Computed values

With DD-r2SCANH with spin-orbit coupling, we obtain for Ba2LuBiO6 (Fm-3m, cubic) a calculated band gap of 4.45 eV.
With r²SCAN, we obtain for D022 TaAl3 a plasma energy in r2SCAN of 1.93 eV, a resistivity at 300 K of a square wire 8 nm wide in r2SCAN of 75.7 μΩ cm, a phonon-limited resistivity at 77 K by Ziman's formula in r2SCAN of 1.92 μΩ cm, a rise of the phonon-limited resistivity with temperature at 300 K in r2SCAN of 0.42 % per K, a Drude lifetime of the electrons at 300 K of 55.9 fs and a ratio of the highest to the lowest resistivity by direction in r2SCAN of 1.05.
With r2SCAN, for one domain at 0 K, we obtain for ice XIc (H2O) a size of the longitudinal piezoelectric coefficient d along c of 24.6 pC/N.
Experiment gives GaSe (P63/mmc) a volume of 24.24 Å³/atom (diffraction). With HSE, we obtain for beta-GaSe a volume of 27.4 Å³ per atom.
Calculations on HgZnBe2Te4 (I-4, tetragonal) with HSE yield a calculated band gap of 2.13 eV.
With GW (G0W0@r2SCAN), we obtain for Li2Cd3SiAs4 (I-42m, tetragonal) (start: r²SCAN) a calculated band gap of 1.12 eV.
With r2SCAN+rVV10, we obtain for Na8Ni3Ga4 (P4/nmm, tetragonal) a share of sunlight that a flat surface absorbs of 23 %, a plasmonic quality −ε1/ε2 at 555 nm of 1.71, a reflectance at 555 nm of 69 %, a transmittance of daylight through a film 10 nm thick of 65 %, a contrast of the reflectance between polarisations at 555 nm of 6 points and a ratio of the second-greatest to the greatest of the three principal plasma energies of 1.
With PBEsol, from the Fermi surface, we obtain for Li3PdH3 (P4/mmm, tetragonal) a mean plasma frequency of 2.55 eV.